Compound	Symmetry	System	Method	Remark	Result	measured
β-cristobalite SiO2	I-42d	(100)-plane biaxial strain: +2.4%, cell clamped out of plane	LDA	doubtful	directional harmonic mean hole mass ⟨1/m_h*⟩⁻¹ 7.418 m_e	-
gallium aluminum arsenide (Ga4Al3As7)	R3	6 GPa	B3LYP	doubtful: the result may owe much to the strain of another method's geometry	calculated smallest direct gap 2.877 eV	-
Y-Au-Ga-Al compound YAu2GaAl	P4/nmm	biaxial ε_∥ = -0.8%, (001) plane	PBEsol	-	electronic DOS in a window of about ±0.2 eV centered on the Fermi energy 0.496 states/eV per atom; average of the two in-plane principal stresses (tension taken as positive) -0.647 GPa	-
Mg-Ru-Ga compound MgRuGa	Amm2	-	PBEsol	-	lowest zone-center optical phonon frequency (negative if imaginary) 82.55 1/cm	-
Ti5MnRh4	P4/mmm	-	PET-OMat-S (machine-learned potential)	-	cell volume per atom 14.6 Å^3/atom	-
platinum sulfide (Pt2S3)	R-3m	4.5 GPa	vdW-DF	-	calculated band gap 0.00 eV	-
C9H7N5	P-1	4.5 GPa	r2SCAN+D3(BJ)	-	calculated band gap 3.60 eV	-
Sr2Ni6Sn	C2/m	-	HSE06	-	E_f 0.04 eV per atom	-
tungsten telluride (WTe2)	P-6m2	biaxial ε_∥ = -1%, (0001) plane	TASK	doubtful	conduction-band effective mass 0.48 m_e	-
Ti-Ir-Co compound Ti3IrCo2	P-3m1	uniaxial [1-100] strain of +1%	PBEsol	-	cell volume per atom 13.5 Å^3/atom	-
lanthanum copper oxide (La2CuO4)	Cmce	uniaxial [010] strain of -1.5%	r2SCAN	-	lattice parameter a 5.333 Å; unit-cell edge length b 12.93 Å; c 5.509 Å; volumetric mass density 7.090 g cm⁻³; nearest-neighbor distance averaged over all atoms 2.141 Å; minimum first-shell coordination distance d_min of O 1.921 Å	La2CuO4 (Cmce): a = 5.356 Å (X-ray powder diffraction, on the paper's own axes); unstrained La2CuO4 (Cmce): density 7.03 g/cm³ (single crystal, annealed in N2)
ZnSb2O6	C2/m	20 GPa	PBEsol	-	cell volume per atom 10.6 Å^3/atom	ZnSb2O6 (P42/mnm) at ambient pressure: volume 11.19 Å³/atom (diffraction)
neodymium iron cobalt oxide (Nd2FeCoO6)	P4/mmm	-	PET-OMat-S (machine-learned potential)	without LO-TO splitting	highest Γ-point phonon frequency 681 1/cm	-
GaAlPAs	Pmm2	1.5 GPa	PBEsol	-	lowest zone-center optical phonon frequency (negative if imaginary) 90.50 1/cm; ⟨ε_∞⟩ 10.26; long-wavelength index of refraction (isotropic average) 3.203	-
ordered W0.75Mo0.25O3	I4mm	biaxial ε_∥ = -2%, (110) plane	PBEsol	-	strain energy 9.446 meV atom⁻¹; average of the two in-plane principal stresses (tension taken as positive) -5.408 GPa	-
MgPt4PdSb	P4/mmm	+1.5% biaxial strain in the (001) plane, other dimensions held	HSE06	-	electronic DOS in a window of about ±0.2 eV centered on the Fermi energy 0.264 states/eV per atom	-
Ti4Se3S	C2	-	r2SCAN	-	E_f -1.36 eV per atom	-
Ba-Ir-Cu compound BaIrCu2	R-3m	constrained to the BaNiCu2 lattice	PBEsol	-	C13 34.81 GPa; C33 127.2 GPa; C44 9.58 GPa; Poisson's ratio (Hill) 0.367	-
SnB2Te4	I422	-	r2SCAN	-	directional harmonic mean hole mass ⟨1/m_h*⟩⁻¹ 0.327 m_e	-
strontium lanthanum copper sulfide (SrLaCuS3)	Cmcm	uniaxial [010] strain of -1.6%	PBEsol	-	strain energy 0.983 meV atom⁻¹; σ (uniaxial, tension positive) -0.786 GPa	-
PdInF6	P-1	-	r2SCAN	-	electronic DOS in a window of about ±0.4 eV centered on the Fermi energy 0.378 states/eV per atom	-
Ca-Sc-Ni compound CaSc2Ni	P4/mmm	-	r2SCAN	-	volumetric mass density 3.328 g cm⁻³; nearest-neighbor distance averaged over all atoms 2.868 Å; lattice parameter a 3.255 Å; c 8.887 Å; avg. NN distance at the Ca site (12 neighbors) 3.584 Å	-
In2Al6As6BiSb	Cm	[100], [010] shear strain component = +3%	HSE06	-	calculated band gap 0.73 eV	-
In3AlSb4	Amm2	-	HSE06	-	volumetric mass density 5.317 g cm⁻³; nearest-neighbor distance averaged over all atoms 2.753 Å	-
Ti-Ta-Fe-Co compound TiTaFeCo	F-43m	-	HSE06	doubtful	electronic DOS in a window of about ±0.2 eV centered on the Fermi energy 0.302 states/eV per atom; spin polarization near the Fermi level 55.93 %; highest spin magnetic moment among all atomic sites 2.071 μ_B	-
copper cadmium scandium telluride (CuCd2ScTe4)	Aem2	-	HSE06	-	calculated band gap 1.87 eV	-
Hf-Pt-Sn compound Hf6PtSn	P3	-	PET-MAD-S 1.6 (machine-learned potential)	-	E_f -0.38 eV per atom	-
manganese tin chloride (MnSnCl6)	P312	constrained to the MgSnCl6 lattice	PBEsol	-	Voigt–Reuss–Hill shear modulus 18.54 GPa; isotropic Young's modulus in the Voigt–Reuss–Hill (VRH) scheme 47.52 GPa; C11 56.91 GPa; C12 23.41 GPa; C13 24.74 GPa; C33 67.44 GPa	-
Zr-Pd-Sn compound ZrPdSn	Pnma	-	PBEsol	-	cell volume per atom 19.2 Å^3/atom	ZrPdSn (F-43m): volume 21.05 Å³/atom (diffraction)
Fe-Al-Sn compound FeAlSn	I4mm	-	PBEsol	-	lattice parameter a 3.277 Å; c 8.510 Å; volumetric mass density 7.325 g cm⁻³; nearest-neighbor distance averaged over all atoms 2.604 Å; minimum first-shell coordination distance d_min of Fe 2.593 Å; longest Fe bond length in the first coordination shell 3.277 Å	-
Ga4SbBi3	P-43m	-	TASK	-	electronic DOS in a window of about ±0.2 eV centered on the Fermi energy 0.014 states/eV per atom	-
La3Fe2O3P2	I4/mmm	[100], [001] shear strain component = +3%	r2SCAN	-	calculated band gap 0.00 eV	-